Calculated properties

With DFT (PBEsol), we obtain for AlIn3P2Sb2 in Amm2 (ε_[100] = +2%, uniaxial) a cell volume per atom of 28.6 Å^3/atom.
With PET-OMat-S (machine-learned potential), we obtain for Fe2YLaCGe2 in Cm (ε_[100] = -0.5%, uniaxial) a cell volume per atom of 17.2 Å^3/atom.
With MACE-MPA-0 (machine-learned potential), we obtain for PtNiNb5Ti in Pmm2 (ε_biax = +0.75% in the (100) plane) a cell volume per atom of 16.9 Å^3/atom.
With DFT (PBEsol), we obtain for SnNb in I4/mmm (ε_[001] = -0.8%, uniaxial) a cell volume per atom of 21.9 Å^3/atom.
Calculations on FeMn5C2 in Pmn21 (under an applied pressure of 2 GPa) with SevenNet-l3i5 (machine-learned potential) yield a cell volume per atom of 9.2 Å^3/atom.
With r2SCAN meta-GGA, we obtain for Sn4AuNi2 in R-3m a cell volume per atom of 19.7 Å^3/atom.
Calculations on LaClAt2 in R3m with HSE06+D3 yield a cell volume per atom of 40.0 Å^3/atom.
With HSE06+D3, we obtain for AsS2 in C2/m a cell volume per atom of 22.1 Å^3/atom.
Calculations on Ni4W in I4/m (ε_biax = -3% in the (110) plane) with DFT (PBEsol) yield a cell volume per atom of 10.9 Å^3/atom. Experiment gives unstrained Ni4W (I4/m) a volume of 11.67 Å³/atom (diffraction).
Calculations on Hf2CN4 in P-3m1 (ε_biax = +3% in the (0001) plane) with r2SCAN meta-GGA yield a cell volume per atom of 12.8 Å^3/atom.
With r2SCAN+D3(BJ), we obtain for Si6H12N3OP in R3m a cell volume per atom of 12.2 Å^3/atom.
Calculations on Ga2Pd5Sr in Immm (ε_biax = +2.4% in the (100) plane) with DFT (PBEsol) yield a cell volume per atom of 17.8 Å^3/atom.
Calculations on HfZrTiRuN4 in P2/m (+1.5% biaxial strain in the (001) plane) with r2SCAN meta-GGA yield a cell volume per atom of 10.9 Å^3/atom.
Calculations on pre-perovskite lead titanium oxide with DFT (PBEsol) yield a cell volume per atom of 14.5 Å^3/atom. In the lab, it shows a volume of 14.65 Å³/atom (293 K, diffraction).
Calculations on Rb4TeSSe4 in Cm (+2.4% biaxial strain in the (100) plane) with DFT (PBEsol) yield a cell volume per atom of 34.1 Å^3/atom.
Calculations on VKCsF2Br4 in I-4m2 with r2SCAN meta-GGA yield a cell volume per atom of 30.6 Å^3/atom.